Calculated properties

Ag3Cu4Al5 in Cmm2, at 20 GPa | PBE | density of states within about 0.4 eV of the Fermi level: 0.261 states/eV per atom
rhombohedral ZnZrBr<sub>6</sub> in R-3, #148 | PBEsol | volume: 27.2 Å³ per atom
rhombohedral GaInO<sub>3</sub> in R-3c, #167 | r²SCAN | hole mass (harmonic mean over directions): 1.401 m_e
cubic Nb<sub>3</sub>CrCo<sub>2</sub>B in Fd-3m, #227 | PBE | lattice constant a: 11.52 Å
trigonal GaAl<sub>2</sub> in P-3m1, #164 | PBE | density of states within about 0.2 eV of the Fermi level: 0.376 states/eV per atom | mean Fermi velocity: 13.63 10⁵ m/s
YSc2InN4 in I-4m2, -1% uniaxial strain along [001] | PBEsol | volume: 12.3 Å³ per atom
fcc copper | PBEsol | density of states within about 0.2 eV of the Fermi level: 0.299 states/eV per atom | mean Fermi velocity: 10.91 10⁵ m/s
orthorhombic Ta<sub>3</sub>WMo<sub>2</sub> in Amm2, #38 | r²SCAN | longest distance from W to its first shell of neighbours: 2.819 Å
monoclinic PdCu<sub>5</sub>Sn<sub>2</sub> in Pm, #6, ε_[100] = +1%, uniaxial | r²SCAN | volume: 14.5 Å³ per atom
antimony, nanosheet, biaxial strain ε<sub>∥</sub> = -1% | PBEsol | energy relative to the unstrained cell: 2.513 meV/atom | mean in-plane stress, positive in tension: -0.833 N/m
cubic magnesium oxide in Fm-3m, #225, ε_[111] = -0.8%, uniaxial | LDA | calculated band gap: 5.04 eV [expt.: unstrained MgO (Fm-3m): band gap = 7.8 eV]
trigonal TiWC in P3m1, #156 | PBE | density of states within about 0.2 eV of the Fermi level: 0.318 states/eV per atom | mean Fermi velocity: 2.186 10⁵ m/s